When Fr₃Cu₃Sb₂ (R3̄m) is calculated with DD-r2SCANH, the calculated E_gap is 2.20 eV.
When As substituting for Te in BeTe (R-3m) (1 in 26) is calculated with TM (remark: doubtful: it includes the strain energy of another functional's geometry), the substitutional energy is 0.83 eV.
Experimentally, undoped Sr2CaMoO6 (P21/c) has an optical gap of 2.7 eV (at room temperature, from the onset of optical absorption). When Ta_Mo in double perovskite Sr₂CaMoO₆ (1/4 substitution) is calculated with r2SCAN0, the calculated maximum bandgap in the neighbourhood of the Fermi energy is 3.161 eV, the calculated HOMO-LUMO gap is 1.604 eV, the total spin magnetic moment of the cell is 1 μB and the max. atomic spin moment ms is 0.273 μB.
When TiNb₄Mo₅ (P4/mmm) is calculated with DFT-PBEsol, the mean atomic volume is 16.1 Å^3/atom.
We ran BEEF-vdW on the Au₂Al (0 1 0) surface (Cmc2₁) (8.9 Å thin film) and found that its WF is 4.85 eV.
We ran DFT-PBEsol on Pd_Sn× in YPd₅Sn (P4/mmm) (28-atom host supercell, chemical potentials taken from the elemental phases) and found that its E_form is 3.18 eV.
When a (111) slab of PrSn₃ (about 8 Å thick, with lead in place of the outermost tin) is calculated with DFT-PBEsol, the spin polarization near the Fermi level is 76.62 % and the max. atomic spin moment ms is 2.174 μB.
When Al_As× in Ga₃AlP₂As₂ (Cmm2) (supercell of 32 atoms) is calculated with DFT-r2SCAN (remark: doubtful: the moment doesn't fit the electron count, so bands are partly filled on this k-mesh), the calculated maximum bandgap in the neighbourhood of the Fermi energy is 0.376 eV and the calculated HOMO-LUMO gap is 0.000 eV.
When Pd_Rh (14-fold site) in Sc₃RhPt₃ (R3̄) (1/4 substitution) is calculated with PET-OMat-S (machine-learned potential), the substitutional energy is -0.33 eV.
When W substituting for Zr in ZrZn3 (P63/mmc) (1 in 6) is calculated with DFT-r2SCAN, the cell parameter a is 5.774 Å, the length of lattice vector c is 4.332 Å, the average distance from the dopant site to its 12 nearest neighbors is 2.758 Å and the relative change in volume per atom is -2.319 %.
When RbNaCdO₂ (C2/c) is calculated with PBEsol+D3(BJ) (remark: doubtful: it includes the strain energy of another functional's geometry), the E_form is -1.25 eV per atom.
When a nanosheet of HRhS₂ (Pmn2₁) (2 layers thick) is calculated with r2SCAN+D3(BJ), the valence band maximum below the vacuum level is 5.60 eV.
When the ZrAsS (1 0 0) surface (Immm) (3.6 Å thin film) is calculated with MS0, the electronic density of states near the Fermi level (within about 0.2 eV) is 0.107 states/eV per atom.
We ran DFT-HSE06 on the (101) surface of AmOCl (P4/nmm) (10.2 Å film) and found that its valence band maximum below the vacuum level is 5.57 eV.
We ran DFT-r2SCAN on Sc_Rh× (site 2 of 2) in Sc₄FeRh₃ (I4/mmm) (32-atom host supercell, chemical potentials taken from the elemental phases) and found that its E_form is 3.12 eV.
We ran DFT-PBEsol on Ca₃HfTi₂Ir₃Ga₃ (Imm2) and found that its vt (polycrystal) is 2.329 km s⁻¹ and its elastic-constant Debye temperature TD is 304.4 K.
When Ga_In in β-InSe (P6₃/mmc) (1/16 substitution) is calculated with r2SCAN+D3(BJ), the substitutional energy is 0.10 eV.
We ran DFT-r2SCAN on P substituting for As in Cu2AsO4 (I41/amd) (1 in 4) and found that its electronic density of states near the Fermi level (within about 0.4 eV) is 0.301 states/eV per atom, its spin polarization near the Fermi level is -99.52 %, its total spin magnetic moment of the cell is 4 μB and its max. atomic spin moment ms is 0.400 μB.
We ran SevenNet-l3i5 (machine-learned potential) on Ga3AlPSb3 (P3m1) and found that its compression modulus is 46 GPa.
When P_S (site 2 of 4) in Mg₂Cd₃S₄Se (Imm2) (1/20 substitution) is calculated with DFT-PBEsol, the calculated maximum bandgap in the neighbourhood of the Fermi energy is 1.341 eV and the calculated HOMO-LUMO gap is 0.049 eV.
When Mg16PSe15 (Imm2) is calculated with PBEsol+SOC, the calculated maximum bandgap in the neighbourhood of the Fermi energy is 1.746 eV and the calculated HOMO-LUMO gap is 0.368 eV.
When Zn_Ga in Ir₇Ga (Fm3̄m) (1/4 substitution) is calculated with DFT-PBEsol, the electronic density of states near the Fermi level (within about 0.4 eV) is 0.828 states/eV per atom.
When Ti₂PtCuAl₂ (P6̄m2) is calculated with EAM (force field) (remark: without LO-TO splitting), the highest-frequency Γ mode without LO–TO splitting is 318 cm-1.
When MnGaGe (P4/nmm) is measured, a = 3.963, c = 5.895 Å (Cu2Sb type). When MnGaGe (P4/nmm) is calculated with DFT-r2SCAN, the cell parameter a is 4.014 Å and the length of lattice vector c is 5.896 Å.
We ran DFT-PBEsol on a (100) slab of SrS₃ (about 13 Å thick, with selenium in place of the outermost sulfur) and found that its conduction band minimum below the vacuum level is 4.02 eV.
When CaGaAsO (P63mc) is calculated with HISS, the hole effective mass (harmonic mean over directions) is 0.237 m₀.
When the Zr₅Zn₄Ga (1 1 0) surface (P4/mmm) (6.5 Å thin film) is calculated with DFT-HSE06, the WF is 3.81 eV.
We ran DFT-HSE06 on Ge substituting for Al (8-fold site) in Ca3Ag2Al9 (C2/m) (1 in 18) and found that its electronic density of states near the Fermi level (within about 0.4 eV) is 0.257 states/eV per atom.
When Zn_Ge in CoNi₅Ge₂ (Pbam) (1/8 substitution) is calculated with DFT (LDA) (remark: doubtful: it includes the strain energy of another functional's geometry), the substitutional energy is 0.74 eV.
When TiTaCo₂Al₂Ni₂ (Cm) is calculated with MACE-MPA-0 (machine-learned potential), the Voigt–Reuss–Hill shear modulus is 52.77 GPa, the Hill-averaged Young's modulus is 142.8 GPa, the highest Γ-point phonon frequency of the simulation cell is 388.9 cm-1, the isotropic Poisson ratio (VRH) is 0.354, the polycrystalline longitudinal sound velocity is 5.328 km s⁻¹ and the vt (polycrystal) is 2.536 km s⁻¹.
We ran DFT-PBEsol on Pt₂NiPdAu₂Ga₂ (P4mm) and found that its mean atomic volume is 14.6 Å^3/atom.
We ran DFT-PBEsol on Zr_Y in Y₂Pt₃Cu (P6₃/mmc) (1/12 substitution) and found that its electronic density of states near the Fermi level (within about 0.4 eV) is 0.462 states/eV per atom.